Simulation summary

compound, space group, system, functional, remark, result, measured
Cd₂CaP₂, "P3̄m1, no. 164", -, PET-OMAD-S (machine-learned potential), -, volume 22 Å³ per atom, volume 22.28 Å³/atom (diffraction)
CrSr₃N₃, "P6₃/m, no. 176", -, GGA-PBE, -, lattice constant a 7.826 Å; lattice constant c 5.253 Å; density 4.254 g/cm³; mean distance to the nearest neighbour 2.136 Å; shortest distance from N to its first shell of neighbours 1.727 Å; longest distance from N to its first shell of neighbours 1.727 Å, "a = 7.724, c = 5.249 Å (single crystal, single-crystal X-ray diffraction)"
MoVSe₂Te₂, -, nanosheet, GGA-PBEsol, -, density of states within about 0.2 eV of the Fermi level 0.483 states/eV per atom, -
NiMg, "Pm3̄m, no. 221", -, GGA-PBE, without LO-TO splitting, highest zone-center phonon frequency 273 cm⁻¹, -